Calculated properties

Q: What does HSE12 give for RbNaAg4Au2S4 (space group C2/m, #12)?
A: The calculated energy gap is 2.77 eV.

Task: estimate the HSE06 result for Ga4P2AsSb (space group I-4, #82).
Answer: calculated energy gap 1.50 eV

Q: What does r2SCAN-L give for InPbSb (space group P3m1)?
A: The calculated energy gap is 0.00 eV.

Q: What does HSE06 give for InAl2B2As5 (space group R3m) (+2.25% shear strain between [11-20] and [0001])?
A: The calculated energy gap is 0.15 eV.

Q: What does HSE06 give for L12 CrPd3?
A: The calculated energy gap is 0.00 eV.

Task: estimate the HSE06 result for NaIn2I3 (space group Immm, #71).
Answer: calculated energy gap 2.15 eV

Q: What does HSE06+D3(BJ) give for MoTaSe4 (space group P-6m2, #187)?
A: The calculated energy gap is 0.00 eV.

Q: What does SCAN0 give for CaAg2SiS4 (space group I222)?
A: The calculated energy gap is 2.42 eV.

Q: What does TPSS give for CsCd4As3 (space group P4/mmm, #123)?
A: The calculated energy gap is 0.31 eV.

Measurements on NaBiTi2O6 (alloy, R3c) find a band gap of 3.26 eV (diffuse reflectance).
Task: estimate the r2SCAN+D3(BJ)-ATM result for BNT (space group R3, #146).
Answer: calculated energy gap 3.06 eV

Task: estimate the HSE06 result for ZrTi2N3 (space group P4/mmm).
Answer: calculated energy gap 0.00 eV

Experiment gives unstrained BeS (F-43m) a band gap of 5.5 eV.
Task: estimate the r²SCAN result for zinc-blende BeS (space group F-43m) (-1% uniaxial strain along [001]).
Answer: calculated energy gap 3.48 eV

Task: estimate the TASK result for Sc3InAl2N6 (space group P3m1).
Answer: calculated energy gap 1.38 eV

Task: estimate the HSE06 result for Al2S2Te (space group I41md).
Answer: calculated energy gap 3.57 eV

Task: estimate the HSE06+D3(BJ) result for Al3InO4Cl4 (space group Fmm2, #42).
Answer: calculated energy gap 5.96 eV

Task: estimate the HSE06 result for MgRh2AgB (space group P4/mmm, #123).
Answer: calculated energy gap 0.00 eV

Task: estimate the r²SCAN result for Cs3Br2I (space group P-3m1, #164) (with the lattice vectors of Cs3Cl2I).
Answer: calculated energy gap 4.61 eV

Q: What does PBEsol give for BeZnCdTe3 (space group Cc, #9)?
A: The calculated energy gap is 1.62 eV.

Task: estimate the HISS+SOC result for In2NAs (space group P3m1, #156).
Answer: calculated energy gap 0.00 eV

Measurements on MgGeO3 (Pbca) find an optical gap of 5.68 eV (polycrystal, 295 K, diffuse reflectance).
Task: estimate the evGW@r2SCAN result for magnesium metagermanate (space group R32, #155).
Answer: calculated energy gap 6.46 eV

Task: estimate the GLLB-SC result for Ag3As11 (space group Cm, #8) (ε_biax = +1% in the (001) plane).
Answer: calculated energy gap 0.88 eV

Task: estimate the r²SCAN result for Sr5CaMg2Ag4 (space group I4/mmm, #139).
Answer: calculated energy gap 0.00 eV

Task: estimate the r2SCAN0 result for Cu2InGaS4 (space group I-4, #82).
Answer: calculated energy gap 3.62 eV

Task: estimate the PBEsol result for RbCdBiF6 (space group P312, #149) (with the lattice vectors of RbHgBiF6).
Answer: calculated energy gap 4.49 eV